DFT results

WMoTe4 in P-6m2, Ta substituting for W, under -1.6% of biaxial strain in the (0001) plane, 1 in 4
functional: rev-vdW-DF2
lattice parameter a: 3.478 Å
lattice parameter c: 14.27 Å
mean dopant–neighbour distance over the 6 closest atoms: 2.784 Å
change in cell volume per atom: 0.442 %

1T-HfS2, two-dimensional structure, 1-layer slab
functional: HSE06
calculated band gap: 2.03 eV
lab value: HfS2 (P-3m1): band gap = 1.96 eV (n-type)

WHfO5 in No. 26
functional: PBEsol
E_form: -2.48 eV atom⁻¹

ZnGaInO4 in No. 160, (11-20) face, thickness t = 5.0 Å
functional: revPBE+D3(BJ)
remark: doubtful: it includes the strain energy of another functional's geometry
E_surf: 1.45 J/m^2

Sc9B3In2Sn in No. 164
functional: SevenNet-0 (machine-learned potential)
v_t (polycrystal): 1.911 km/s
Debye temperature derived from elastic moduli: 234.9 K

Na2S in No. 225
functional: HSE06@PBE
calculated band gap: 3.70 eV

ZrSSe in No. 156, two-dimensional structure, N = 4 layers
functional: HSE06
calculated minimum direct band gap: 1.821 eV

WSSe in No. 160, two-dimensional structure, 1-layer slab
functional: PBE+D3(BJ)
remark: doubtful
VBM depth below vacuum: 5.73 eV

BiSnSbTe4 in No. 160
functional: rev-vdW-DF2
lattice parameter a: 4.404 Å
lattice parameter c: 41.69 Å

Si7CGe6 in No. 160, neutral V_{Si} (site 3 of 7), 42-atom supercell
functional: GFN1-xTB (tight binding)
density of states within about 0.4 eV of the Fermi energy: 0.313 states/eV per atom

PbSnGe2Si2 in No. 8
functional: MACE-MPA-0 (machine-learned potential)
bulk modulus B_0: 52 GPa

Ta4GeC3 in P-43m, neutral Ta vacancy, 64-atom cell
functional: r2SCAN
density of states within about 0.4 eV of the Fermi energy: 0.399 states/eV per atom

Si3C2Ge in No. 156, neutral V_{Ge}, 24-atom cell, μ_i = μ_i(pure element)
functional: PBEsol
formation energy: -1.02 eV

rhombohedral MoS2
functional: HSE06@PBE
calculated minimum direct band gap: 2.280 eV

Al2SeS, neutral Al_{Se} in a sheet, 36-atom supercell
functional: HSE03
calculated largest spacing between adjacent energy levels near the Fermi level: 0.926 eV
calculated E_LUMO − E_HOMO: 0.169 eV
total spin moment per cell: 1 Bohr magnetons
largest atomic spin magnetic moment: 0.056 Bohr magnetons

TaTlS3 in No. 62, (0 1 0) face, thickness t = 5.3 Å
functional: LAK
electron affinity: 4.93 eV

GeSSe in No. 156
functional: PBE+D3(BJ)
density of states within about 0.4 eV of the Fermi energy: 0.223 states/eV per atom

Sb4Se3Te3 in No. 2, neutral V_{Sb} (next to 2 Se and 4 Te), 30-atom cell, μ_i = μ_i(pure element)
functional: r2SCAN+D3(BJ)
remark: doubtful: it includes the strain energy of another functional's geometry
formation energy: 1.19 eV

Cu2Pt3Co in No. 156
functional: r2SCAN
density of states within about 0.4 eV of the Fermi energy: 0.626 states/eV per atom
spin polarization ratio near the Fermi energy: -28.88 %
largest atomic spin magnetic moment: 2.078 Bohr magnetons

TiHfGeSi3, film with its surfaces parallel to the (100) planes, film thickness ~9 Å, plane indexed on the ordered lattice
functional: LDA
WF: 4.31 eV

Zn2HgCdS4 in No. 156
functional: vdW-DF-cx
directional harmonic mean hole mass ⟨1/m_h*⟩⁻¹: 0.308 m_0

Si3CGe2 in No. 156
functional: LDA
density of states within about 0.4 eV of the Fermi energy: 0.141 states/eV per atom

Sn2ZrHfSe8, two-dimensional structure
functional: PBE
remark: doubtful: it includes the strain energy of another functional's geometry
enthalpy of mixing from the two-dimensional end members ZrSnSe4 and HfSnSe4 of the same structure type: 0.099 meV per atom

Cd5S3Se2 in R3m, neutral Cd vacancy (site 5 of 5), 30-atom cell
functional: PBE
remark: doubtful: the moment doesn't fit the electron count, so bands are partly filled on this k-mesh
total spin moment per cell: 1.148 Bohr magnetons
largest atomic spin magnetic moment: 0.155 Bohr magnetons

Mo2ZrN3 in No. 36
functional: LDA
density of states within about 0.4 eV of the Fermi energy: 0.317 states/eV per atom

Ag3Pd in No. 139
functional: EAM (force field)
volume per atom: 16.3 A^3/atom

NbTaC2 in No. 166, (10-10) face, thickness t = 3.6 Å
functional: r2SCAN
density of states within about 0.2 eV of the Fermi energy: 0.452 states/eV per atom

Cd2MgSeTe2 in No. 156, (11-20) face, thickness t = 4.5 Å
functional: HSE06@PBE
calculated band gap: 3.03 eV

LiCrRu2 in Fm-3m, (110) surface, 6.2 Å film
functional: PBE
remark: doubtful
average nearest-neighbor distance ⟨d_NN⟩: 2.471 Å
z_max − z_min of the slab's atomic positions: 6.181 Å
minimum distance between any two atoms: 2.371 Å

Al5P2As3 in Cm, Te substituting for As (site 3 of 3), 1 in 9
functional: PBE
substitution energy E_sub: 1.33 eV

AlBaBO3F2 in No. 190, La_{Ba}, 25% La substitution
functional: PBE0
calculated largest spacing between adjacent energy levels near the Fermi level: 7.794 eV
calculated E_LUMO − E_HOMO: 0.000 eV
total spin moment per cell: 1 Bohr magnetons
largest atomic spin magnetic moment: 0.551 Bohr magnetons
lab value: undoped AlBaBO3F2 (P-62c): optical gap = 7.52 eV (UV absorption edge)

2H-TaS2 in P63/mmc, neutral S vacancy, 24-atom cell, S-rich
functional: PBEsol
remark: doubtful: it includes the strain energy of another functional's geometry
formation energy: 2.86 eV